r2SCAN+U gives Pr2Mo2O7 (space group I41/a) a heat of formation of -2.86 eV atom⁻¹.

r2SCAN+U predicts that MnO (space group Pmmn, #59) has a mean atomic volume of 11.0 Å3/atom. Experimentally, MnO (Fm-3m) has a volume of 10.97 Å³/atom (diffraction).